Nb5Mo (Cmmm) / r2SCAN meta-GGA / longest distance from Mo to its first shell of neighbours: 2.853 Å
LaTeO3F (P-1) / TM / calculated smallest direct gap: 3.923 eV
BaAuCdGe2 (I-4m2) / r2SCAN meta-GGA / resistivity from phonons at 300 K (in the basal plane): 28.48 μΩ cm / resistivity from phonons at 300 K (along c): 25.91 μΩ cm / electron-phonon coupling constant λ: 0.480 / electrons' mean free path at 300 K: 7.800 nm
Ti-Fe compound Ti₄Fe (I4/m) / rev-vdW-DF2 / formation energy: -0.18 eV/atom
BeGePAs (I2₁2₁2₁) / DFT (PBEsol) / transverse speed of sound in a polycrystal: 3.734 km/s / elastic Debye temperature: 465.5 K
Zn₂Be₂Se₃Te (R3m) / HSE06 hybrid DFT / formation energy: -0.73 eV/atom
cinnabar (HgS) (P3221), +1.6% biaxial strain in the (11-20) plane, other dimensions held / r²SCAN+D3(BJ) / lowest optical phonon at the zone centre (negative if imaginary): 35.72 cm⁻¹
Hf-Ir-Cu compound HfIrCu (Cmcm), +0.8% isotropic strain within the (010) plane / HSE12+SOC / calculated band gap: 0.00 eV
Y3Co2Ga (P4/mmm), -2.25% biaxial strain in the (001) plane / r2SCAN meta-GGA / lowest optical phonon at the zone centre (negative if imaginary): 80.48 cm⁻¹
AsBi₂P₃ (Cm) / rVV10 (remark: doubtful: the cell and its end members may not have kept one structure) / energy of mixing from AsP5 and AsBi5 in the Cm structure: 83.61 meV/atom
Sn₃Ga₃AuCu₂Zr₃ (P-1) / DFT (PBEsol) / calculated band gap: 0.00 eV
AuSI (P-1) / r²SCAN+D3(BJ) / highest zone-centre vibration of the computed cell: 399.8 cm⁻¹
wurtzite zinc(II) oxide (P6₃mc), uniaxial strain ∥ [1-100]: -0.5% / optB88-vdW (remark: without LO-TO splitting) / highest zone-center phonon frequency: 552 cm-1; vs experiment: ZnO (P63mc): highest zone-centre phonon = 552 cm⁻¹ (the silent B1 mode, at 10 K, by inelastic neutron scattering, on a single crystal)
platinum vanadium silicide PtV₂Si₂ (P4/mbm) / OFR2 (remark: doubtful: it includes the strain energy of another functional's geometry) / formation energy: -0.51 eV/atom
ZnAuCuGeSe₄ (I-4), keeping the CuAuZnGeS₄ lattice / PET-MAD-S 1.6 (machine-learned potential) (remark: without LO-TO splitting) / highest zone-center phonon frequency: 314 cm-1
Al₄Ga₄TeSe₇ (P3m1), uniaxial [11-20] strain of +2%, laterally clamped / HSE06+D3(BJ) / calculated band gap: 1.19 eV
Al₂Au₂Se₃S (P1) / r2SCAN meta-GGA / density: 6.968 g/cm³ / mean distance to the nearest neighbour: 2.405 Å / lattice constant a: 3.724 Å / lattice constant b: 6.391 Å / lattice constant c: 7.697 Å / mean distance from S to its 4 nearest neighbours: 2.426 Å
gold silicide Au₄Si (I-42m), uniaxial strain ∥ [110]: -4.5% / DFT (PBEsol) (remark: doubtful) / energy relative to the unstrained cell: 6.309 meV/atom
CuTa₂CS₂ (P3m1) / TM / density of states within about 0.2 eV of the Fermi level: 0.227 states/eV per atom
L12 trititanium aluminide / HSE06 hybrid DFT / calculated band gap: 0.00 eV; vs experiment: Ti3Al (P63/mmc): band gap = 0 eV (metallic, no gap)
rock-salt InN (Fm-3m), -3% uniaxial strain along [110] / GFN1-xTB (tight binding) / lowest optical phonon at the zone centre (negative if imaginary): 246.1 cm⁻¹
hafnium indium sulfide HfInS₂ (R-3m) / SevenNet-l3i5 (machine-learned potential) / formation energy: -1.17 eV/atom
barium silver titanium fluoride BaAg₂TiF₈ (P2/m), +0.75% isotropic strain within the (100) plane / r2SCAN meta-GGA / volume: 15.9 Å³/atom
Bi₃S₃O₂ (I4/mmm), uniaxial strain ∥ [100]: +3% / rVV10 / lowest optical phonon at the zone centre (negative if imaginary): -32.17 cm⁻¹